First-principles data

Formula & Symmetry & Theory & Volume [Å³ per atom] & lab value \\
\hline
Mg2CrO4 & Fd-3m & DFT-r2SCAN & 10.2 & - \\
Na3Si3N5 & P-1 & DFT-HSE06 & 11.9 & - \\
Ba2In2SnN4 & R-3m & DFT-r2SCAN & 17.6 & - \\
Pm3Yb3TlPbN2 & R-3m & r2SCAN+rVV10 & 23.1 & - \\
RuSe2 (ruthenium diselenide) & P21/m & r2SCAN+rVV10 & 20.2 & RuSe2 (Pa-3): volume 17.42 Å³/atom (diffraction) \\
Ag2CdI4 & I-42m & r2SCAN+rVV10 & 36.6 & - \\
VCrGe2 & C2/m & DFT-r2SCAN & 15.9 & - \\
CaMg2I6 & P-31m & DFT-r2SCAN & 36.7 & - \\
BaPoO3 & R3c & DFT-r2SCAN & 17.5 & - \\
La2MgO4 & Pnma & DFT-r2SCAN & 16.8 & - \\
Os12Ir5B17 & P-6m2 & DFT-r2SCAN & 10.4 & - \\
SiTe3 & R3 & r2SCAN+rVV10 & 34.0 & - \\
Ti2Ru2Si & P-3m1 & DFT-r2SCAN & 13.9 & - \\
Mg3BeO4 & Pca21 & DFT-r2SCAN & 8.9 & - \\
LaNbSn2 & I4/mmm & DFT-r2SCAN & 27.1 & - \\
CaCu3Tc4O12 & Im-3 & r2SCAN+U & 10.5 & - \\
MgTa2Mn & P4/mmm & DFT-r2SCAN & 17.6 & - \\
BeMnFeO4 & Pnma & r2SCAN+U & 9.5 & - \\
InVO4 (indium vanadate) & I41/a & DFT-r2SCAN & 10.9 & InVO4 (Cmcm): volume 13.53 Å³/atom (diffraction) \\
ScAl3O6 & P21/c & DFT-r2SCAN & 10.3 & - \\
BiAlO4 & I41md & r2SCAN+rVV10 & 11.2 & - \\
Be2MnO3 & Pna21 & r2SCAN+U & 8.6 & - \\
Fe2Ni2Ir & Pmmn & DFT-r2SCAN & 12.0 & - \\
Fe21Al9O40 & C2 & r2SCAN+U & 10.2 & - \\
FeNi3Sn4 & P-3m1 & DFT-r2SCAN & 17.5 & - \\
tetragonal FeV2O4 & - & DFT-r2SCAN & 10.5 & FeV2O4 (Fd-3m): volume 10.79 Å³/atom (diffraction) \\
BaNi2Cl6 & Pnma & r2SCAN+U & 23.7 & - \\
Th3Mo2Os5 & P-6m2 & DFT-r2SCAN & 19.2 & - \\
Hf2GeO6 & P-1 & DFT-r2SCAN & 10.7 & - \\
Ti2Ni3As4 & Pm & r2SCAN+rVV10 & 14.8 & - \\
Nb3InBi & P4mm & r2SCAN+rVV10 & 21.2 & - \\
Al7C & P-1 & DFT-r2SCAN & 15.1 & - \\